MACE-MPA-0 (machine-learned potential) gives In2Al3As3Sb2 [R3m] a V/N of 28.0 A^3/atom. PET-OMat-S (machine-learned potential) gives Ga₂Cr₃Mo₃ [R32] a V/N of 13.7 A^3/atom. DFT-PBE gives NiCoTiSi₆ [P3m1] (pressure: 2.5 GPa) a V/N of 14.0 A^3/atom. DFT-PBE gives CZTS [I4̄2m] (under biaxial strain of +2.4% in the (100) plane) a V/N of 20.8 A^3/atom. Experiment gives unstrained Cu2ZnSnS4 (I-4) a volume of 20.02 Å³/atom (293 K, diffraction).